Computed values

Crystal; Space group; System; Method; Remark; Result; observed
monoclinic Mn3OF5; C2/m; -; PBE+U; -; E_f -2.76 eV atom⁻¹; -
Sn2SiS6; -; 2D sheet; DFT (PBEsol); -; electron affinity (EA) 5.32 eV; -
tetragonal ordered Nb0.5Ta0.5; P4/mmm; -; DFT (PBE); -; "average DOS within approximately ±0.2 eV of the Fermi level 1.202 states/eV per atom; ⟨vF⟩ 5.407 10⁵ m/s"; -
tetragonal SrSnO2; P4mm; -; DFT (PBE); -; directionally averaged hole effective mass (harmonic mean) 0.632 mₑ; -
Cd3Mn2Te5; R-3m; +0.75% uniaxial strain along [11-20]; DFT (PBEsol); not the ground state; calculated VBM–CBM gap 0.00 eV; -
bcc Fe; Im-3m; -; DFT-LDA; -; V/N 10.4 Å³/atom; volume 11.84 Å³/atom (diffraction)
O3-type NaCrS2; R-3m; -3% biaxial strain in the (0001) plane; DFT (PBEsol); -; calculated VBM–CBM gap 0.62 eV; -
orthorhombic Pt2Pd4GeSi2; Amm2; uniaxially strained by +0.8% along [001]; DFT (PBE); -; "average DOS within approximately ±0.2 eV of the Fermi level 0.211 states/eV per atom; ΔE vs. the undeformed cell 0.204 meV per atom; uniaxial normal stress (compression negative) 0.636 GPa"; -
In2AsSb; P-4m2; -2.25% biaxial strain in the (100) plane; r2SCAN meta-GGA; -; "lattice constant c 6.196 Å; density ρ 5.724 g/cm3; mean nearest-neighbour distance 2.685 Å; shortest As–neighbor distance in the first coordination shell 2.646 Å; maximum first-shell As–neighbour separation r_max 2.674 Å; strain component in the direction normal to (100) 1.702 %"; -
rhombohedral ordered GaP0.2As0.8; R3m; under biaxial strain of +1% in the (0001) plane; GFN1-xTB (tight binding); -; V/N 24.0 Å³/atom; -
AuSn2; I4/mmm; -; PET-OMat-S (machine-learned potential); -; V/N 24.2 Å³/atom; AuSn2 (Pbca): volume 23.72 Å³/atom (diffraction)
demicheleite-(Br) (BiSBr); -; uniaxially strained by +2.25% along [010]; PBE+D3; -; effective mass of electrons 0.39 mₑ; -
cubic LiCr4Ni3O12; Im-3; -; r2SCAN meta-GGA; -; maximum local spin moment 2.450 μB; -
hexagonal AlN; P-6m2; under 3 GPa; r2SCAN meta-GGA; -; enthalpy relative to the wurtzite phase 854.1 meV per atom; -
YScAl4N6; Cm; -; SCAN; -; directionally averaged hole effective mass (harmonic mean) 0.501 mₑ; -
monoclinic Sn2GeSi3N8; Pm; uniaxially strained by +2.4% along [001]; r2SCAN meta-GGA; -; calculated VBM–CBM gap 2.30 eV; -